Simulation summary

Co2RuNi in No. 187 by RPBE (remark: not the ground state) → magnetic moment 0.9 μB per atom
SrAg2Si2 in I4/mmm, -2% biaxial strain in the (001) plane by DFT-PBEsol → strain along the (001) plane normal 1.731 %
NiCu2Zn in No. 123 by DFT-r2SCAN → mean atomic volume 12 Å^3/atom [experiment: volume = 12.01 Å³/atom (diffraction)]
CoCu in R-3m by DFT-r2SCAN → DOS near EF (about ±0.2 eV) 0.535 states/eV per atom, average electron speed at the Fermi level 5.316 10⁵ m/s, spin polarization near EF -49.19 %, maximum atom-resolved spin moment 1.896 μB